Calculated properties

strontium zirconium oxide (SrZrO3) [Pnma, #62]; r²SCAN; static ε_r: 35.6; vs lab value: static permittivity 38 (ceramic, 293 K)
Cl6KV [C2/c, #15]; r2SCAN+rVV10; static ε_r: 15.6
β2-F6Na2Th; r²SCAN; static ε_r: 14.3
rock-salt CaO [Fm-3m]; r²SCAN; static ε_r: 14.0; vs lab value: static permittivity 11.1 (infrared dielectric response)
α-PbF2 [Pnma]; r²SCAN; static ε_r: 40.0; vs lab value: PbF2 (phase not stated): static permittivity 26.3 (298 K)
magnesium chloride fluoride (MgClF) [P4/nmm, #129]; r²SCAN; static ε_r: 26.7
B2MoO6 [Cm, #8]; r2SCAN+rVV10; static ε_r: 6.1
O4ThTi [I4_1/a, #88]; r²SCAN; static ε_r: 22.3
matlockite (PbClF) [P4/nmm]; r2SCAN+rVV10; static ε_r: 34.8
ZrBr4 [Cmmm]; r2SCAN+rVV10; static ε_r: 14.1
AgIO3 [Pbca]; r2SCAN+D4; static ε_r: 10.3
Sr2CaF6 [Immm]; r²SCAN; static ε_r: 7.0
VReO6 [P1]; r²SCAN; static ε_r: 33.1
montroydite (mercury oxide) [Pnma, #62]; r²SCAN; static ε_r: 9.9; vs lab value: static permittivity 12.6 (298 K, red form, at 100 kHz)
BaPdS2 [Cmcm]; r2SCAN+rVV10; static ε_r: 20.3
O7Ta2Te [C2, #5]; r2SCAN+D4; static ε_r: 27.4
MgS3 [Fdd2, #43]; r²SCAN; static ε_r: 9.6
O13S4Sr [C2/c, #15]; r2SCAN+rVV10; static ε_r: 5.4
boron nitride (BN) [P6_3/mmc, #194]; r²SCAN; static ε_r: 5.0; vs lab value: static permittivity 4.4 (hexagonal, polycrystal, 293 K, BN ceramic, at 10 kHz)
Bi2PbPo2S2 [R-3m, #166]; r2SCAN+rVV10; static ε_r: 107.3
C4In2O6 [C2/m, #12]; r2SCAN+rVV10; static ε_r: 10.0
LiPb2RbTe3 [R3m, #160]; r2SCAN+rVV10; static ε_r: 24.2
Rb3Nb3O6(BO3)2 [P31m]; r²SCAN; static ε_r: 19.1
rosiaite-type calcium metaantimonate; HSE06; static ε_r: 8.9